Pb3ZrTi2O9 (space group No. 25), +0.75% uniaxial strain parallel to [100] by PBEsol => unit-cell parameter a 3.993 angstrom, lattice constant b 11.78 angstrom, c 4.246 angstrom, theoretical density 7.920 g/cm³, average nearest-neighbour interatomic distance 2.022 angstrom, shortest Pb–neighbor distance in the first coordination shell 2.479 angstrom
LiAuSb (space group No. 131) by PBEsol (remark: doubtful: it includes the strain energy of another functional's geometry) => total energy with respect to the F-43m-ordered phase 73.82 meV atom⁻¹
Li4AgInGe2 (space group No. 166) by PET-OMat-S (machine-learned potential) => incompressibility 43 GPa
CaTiSiO5 (space group C2/c), +3% biaxial strain in the (100) plane by PBEsol => energy relative to the unstrained structure 19.86 meV atom⁻¹, ⟨σ∥⟩ (tension positive) 8.977 GPa
rock salt yttrium monoarsenide by PBE => density of states within about 0.2 eV of the Fermi energy 0.111 states/eV per atom, Hill shear modulus 51.53 GPa, isotropic Young's modulus in the Voigt–Reuss–Hill (VRH) scheme 126.3 GPa, elastic stiffness coefficient c11 180.5 GPa, elastic stiffness coefficient c12 24.84 GPa, elastic stiffness coefficient c44 38.87 GPa
Ti4FeS8 (space group No. 216) by PET-OMat-S (machine-learned potential) => ΔEf -1.18 eV/atom
Zn3Al2Ge3N8 (space group No. 6) by PBEsol => shortest Ge–neighbor distance in the first coordination shell 1.768 angstrom, longest Ge–X distance (X = first-shell neighbor) 1.988 angstrom
MgY2Te4 (space group No. 187), +1% isotropic strain within the (0001) plane by HSE06@PBE => calculated band gap 1.91 eV
Pb2ZrNbO6 (space group No. 123), -1.5% uniaxial strain parallel to [001] by PBE => atomic volume 14.1 Å^3/atom
MgAgAs-type LuAuSn, [001] axis strained by +1.6%, remaining dimensions unchanged by PBE => average nearest-neighbour interatomic distance 2.894 angstrom, shortest Sn–neighbor distance in the first coordination shell 2.894 angstrom, longest Sn–X distance (X = first-shell neighbor) 2.894 angstrom
KLiNb2O6 (space group No. 160), ordering with R3m symmetry, 70% of pairs unlike by PBE => ΔEf -2.31 eV/atom
In3GaAl3P7 (space group No. 160) by MACE-MPA-0 (machine-learned potential) => lowest zone-centre optic mode frequency (negative when imaginary) 36.45 cm⁻¹
BaNaZn2Ge2 (space group No. 187) by PBE => atomic volume 24.2 Å^3/atom
CuPt-ordered GaAlAs2, -1% isotropic strain within the (0001) plane by PBE => lowest zone-centre optic mode frequency (negative when imaginary) 66.14 cm⁻¹
orthorhombic zinc silicon nitride (space group No. 33), -3% uniaxial strain parallel to [001] by LDA => electron effective mass 0.37 mₑ
gallium monosulfide (GaS) (space group No. 166) by LDA (remark: without LO-TO splitting) => ω_max(Γ) 364 cm⁻¹ [experimental value: GaS (3R rhombohedral R-3m): highest zone-centre phonon = 362 cm⁻¹ (film, Raman)]